DFT results

crystal & space group & method & remark & result & experimental value \\
\hline
L10 TiRh & - & LAK & - & lattice constant a 2.988 Å; lattice constant c 3.429 Å & a = 2.988, c = 3.35 Å (diffraction) \\
normal spinel magnesium aluminate & - & B3LYP & the highest of several & LO phonon at Γ 849 cm⁻¹ & - \\
palladium iodate (Pd(IO3)2) & Pbca, No. 61 & r2SCAN & - & volume 15.2 Å³/atom & volume 14.76 Å³/atom (293 K, diffraction) \\
perovskite potassium nickel trifluoride & Pm-3m, No. 221 & PBE+U & - & lattice constant a 4.099 Å & a = 4.01 Å \\
hexagonal perovskite Ba5Ta4O15 & - & PBE+D3 & - & electronic permittivity 4.74 & - \\
FeB-type YPt & Pnma & MS2 & - & formation energy -1.19 eV/atom & formation enthalpy -208 kJ/mol (powder, direct synthesis calorimetry at 1473 K) \\
vanadium aluminum carbide MAX phase & P6_3/mmc, No. 194 & BLYP & - & lattice constant a 2.951 Å; lattice constant c 13.175 Å & a = 2.914, c = 13.19 Å (211 MAX phase) \\
berthierite (FeSb2S4) & Pnma, No. 62 & PBE0 & - & spin moment of Fe 3.55 μB & - \\
gadolinium vanadate (GdVO4) & I4_1/amd, No. 141 & HSE06 & - & computed band gap 4.62 eV & - \\
rhombohedral bismuth & - & r2SCAN & - & bulk modulus 29 GPa & bulk modulus 30.8 GPa (295 K, measured on polycrystal) \\
phosphorus pentaselenide (P2Se5) & P2_1/c, No. 14 & BLYP & it relaxed far from the starting structure & lattice constant a 12.286 Å; lattice constant b 37.417 Å; lattice constant c 11.037 Å; cell angle β 115.31 degrees & - \\
InSb2S4Cl & C2/m, No. 12 & r2SCAN+D4 & - & formation energy -0.61 eV/atom & - \\
EuRu4Sb12 & Im-3 & r2SCANh & - & lattice constant a 9.307 Å & a = 9.282 Å (filled skutterudite) \\
NdVO4 & I41/amd & PBEsol & - & volume 14.3 Å³/atom & volume 14.39 Å³/atom (diffraction) \\
ferroelectric sodium nitrite & - & r2SCAN+D4 & - & formation energy -0.96 eV/atom & formation enthalpy -359 kJ/mol (rhombic, 298 K) \\
MnNi & P4/mmm, No. 123 & BEEF-vdW & - & lattice constant a 2.598 Å; lattice constant c 3.579 Å & a = 2.61, c = 3.49 Å (diffraction) \\